Calculated properties

1. Ba₄P₂S [I4₁/amd, tetragonal], neutral barium vacancy, periodic cell with 28 atoms: PBEsol+SOC (remark: doubtful: differences from other cells or methods may come from unequal k-meshes, smearings or other settings) maximum spin magnetic moment on a single atom 0.224 μB
2. Na5LaW4O16 [I41/a], Mg substituting for Na (6-fold site), 1 in 10: HSE06 (remark: doubtful: two programs disagree under PBEsol) maximum spin magnetic moment on a single atom 0.398 μB
3. Pd₁₃Rh₂ [P-1, triclinic]: HSE06 (remark: doubtful) maximum spin magnetic moment on a single atom 1.630 μB
4. MnKF₄ [P2₁/c, monoclinic]: r2SCAN+rVV10 maximum spin magnetic moment on a single atom 3.416 μB; vs experiment: ordered moment = 2.83 μB (for Mn, 1.5 K, neutron powder diffraction)
5. KIrF6 [R-3m], (11-20) surface, 3.8 Å film: HISS maximum spin magnetic moment on a single atom 1.191 μB
6. BiRu2AlO6 [R3]: HSE06 maximum spin magnetic moment on a single atom 1.410 μB
7. AgP2VS6, sheet: PBEsol+SOC (remark: not the ground state) maximum spin magnetic moment on a single atom 1.837 μB, largest orbital moment magnitude on any atom 0.053 μB
8. NiSeO3 [Pnma], (100) surface, 11.7 Å film: BEEF-vdW (remark: not the ground state) maximum spin magnetic moment on a single atom 1.603 μB
9. ZnInAsTe [R3m], Bi substituting for Te, 1 in 7: HSEsol maximum spin magnetic moment on a single atom 0.141 μB
10. Fe3CoNi8 [Cmmm]: PBEsol maximum spin magnetic moment on a single atom 2.795 μB, density of states within about 0.4 eV of the Fermi energy 0.835 states/eV per atom, DOS spin polarization near EF -57.36 %
11. CuRh2O4 [I41/amd]: HISS maximum spin magnetic moment on a single atom 0.827 μB; vs experiment: ordered moment = 0.56 μB (tetragonally distorted spinel, powder, for Cu, 4 K, neutron scattering)
12. BaTa2As2O11 [R-3m], Ge substituting for As, 12.5% Ge: HSE06 (remark: doubtful: the cell's symmetry or starting geometry may have kept it from a lower structure) maximum spin magnetic moment on a single atom 0.655 μB
13. L12 Sn₃U, (111)-oriented surface, 7.9 Å thick: r2SCAN+SOC (remark: not the ground state) maximum spin magnetic moment on a single atom 2.393 μB, largest orbital moment magnitude on any atom 1.403 μB
14. Fe₂MnF₈ [I-42m, tetragonal]: LDA+U (remark: not the ground state) maximum spin magnetic moment on a single atom 4.701 μB
15. CrRbCl₃ [C2/c, monoclinic]: vdW-DF2 (remark: not the ground state) maximum spin magnetic moment on a single atom 3.834 μB
16. CrN [I4/mmm]: r2SCAN maximum spin magnetic moment on a single atom 2.442 μB; vs experiment: CrN (orthorhombic antiferromagnetic, Pnma): ordered moment = 2.36 μB (for Cr, neutron diffraction)